Computed values

Within r²SCAN+rVV10, higher manganese silicide Mn$_{15}$Si$_{26}$ is found to have a spin magnetic moment μ$_{S}$ on the manganese atom of 0.61 μB.
C14 ZrAl2 [P63/mmc] was studied in r²SCAN0, where its atomic volume equals 17.4 Å³ per atom.
rhombohedral NaInSe$_{2}$ [No. 166] was studied in rev-vdW-DF2, where its cell parameter a equals 4.008 Å and its c lattice constant equals 20.931 Å. In experiments on it, a = 3.972, c = 20.89 Å (powder, X-ray diffraction).
Within HSE06 hybrid DFT, monoclinic potassium hydroxide [No. 14] is found to have an atomic volume of 14.1 Å³ per atom. Experimentally, it has a volume of 14.04 Å³/atom (diffraction).
orthorhombic YCu$_{2}$ [No. 74] was studied in optB86b-vdW, where its enthalpy of formation equals -0.29 eV atom⁻¹.
Within r2SCAN meta-GGA, orthorhombic Cs$_{2}$Hg$_{3}$S$_{4}$ [No. 72] is found to have a cell parameter a of 6.327 Å, a b-axis lattice constant of 11.796 Å and a c lattice constant of 14.535 Å. As measured, it has a = 6.278, b = 11.601, c = 14.431 Å (293 K, diffraction, on the paper's own axes).
Co3O4 [Fd-3m] was studied in DFT-LDA, where its atomic volume equals 8.8 Å³ per atom. When it is measured, the volume is 9.43 Å³/atom (301 K, diffraction).
Within r²SCAN+U, layered LiCoO2 [R-3m] is found to have a highest Γ-point phonon frequency including LO-TO splitting of 712 cm-1.
Within evGW0, tetragonal SrMg$_{3}$SiN$_{4}$ [No. 88] (at the r²SCAN equilibrium geometry) is found to have a calculated direct band gap of 4.84 eV.
Within vdW-DF-cx, hexagonal PbTaSe$_{2}$ [No. 187] is found to have a cell parameter a of 3.430 Å and a c lattice constant of 9.372 Å. When it is measured, a = 3.44, c = 9.35 Å (diffraction).
Within r²SCAN+rVV10, tetragonal iron(II) telluride [No. 129] (remark: in its own antiferromagnetic order) is found to have a net magnetization of 0.00 μB/atom.
cubic cesium tin(IV) bromide was studied in r²SCAN0, where its enthalpy of formation equals -1.50 eV atom⁻¹.
K3GdF6 [P21/c] was studied in r²SCAN+rVV10, where its atomic volume equals 18.4 Å³ per atom.
Within DFT-LDA, orthorhombic iron disilicide [No. 64] is found to have an atomic volume of 11.9 Å³ per atom. In the lab, it shows a volume of 12.54 Å³/atom (diffraction).
Within LAK, Cu2MnIn [Fm-3m] is found to have a cell parameter a of 6.309 Å. As measured, it has a = 6.206 Å (L21, 298 K).
Within revPBE, zircon-type scandium orthophosphate [No. 141] is found to have an atomic volume of 11.1 Å³ per atom. When it is measured, the volume is 10.43 Å³/atom (diffraction).
trirutile zinc antimonate was studied in r2SCAN meta-GGA, where its atomic volume equals 11.3 Å³ per atom. Experimentally, ZnSb2O6 (P42/mnm) has a volume of 11.19 Å³/atom (diffraction).
rock-salt barium monoxide [No. 225] (at the r²SCAN equilibrium geometry) was studied in QSGW with the vertex, where its calculated band gap equals 4.71 eV. In experiments on BaO (Fm-3m), the band gap is 4.2 eV (single crystal).
CdCl2-type CoCl2 [R-3m] was studied in RPBE (remark: it relaxed far from the starting structure), where its optical dielectric constant equals 3.88.
Within MS2, Be2C [Fm-3m] is found to have an atomic volume of 6.7 Å³ per atom. Measurements on Be2C (Fm-3m) find a volume of 6.77 Å³/atom (diffraction).
Within revPBE, calcite-type cobalt(II) carbonate is found to have a C$_{33}$ of 131 GPa, a C$_{44}$ of 36.6 GPa and a C$_{66}$ of 52.3 GPa.
AlB2-type tantalum diboride was studied in r2SCAN meta-GGA, where its C$_{33}$ equals 456 GPa, its C$_{44}$ equals 221 GPa and its C$_{66}$ equals 237 GPa.
RbPSe6 [Pca21] was studied in vdW-DF2, where its cell parameter a equals 12.550 Å, its b-axis lattice constant equals 7.020 Å and its c lattice constant equals 11.837 Å. In experiments on it, a = 11.776, b = 6.858, c = 11.46 Å (293 K, diffraction, on the paper's own axes).
cerussite (lead carbonate) was studied in PBE0, where its enthalpy of formation equals -1.41 eV atom⁻¹. In the lab, PbCO3 (Pnma) shows a formation enthalpy of -167.2 kcal/mol (cerussite).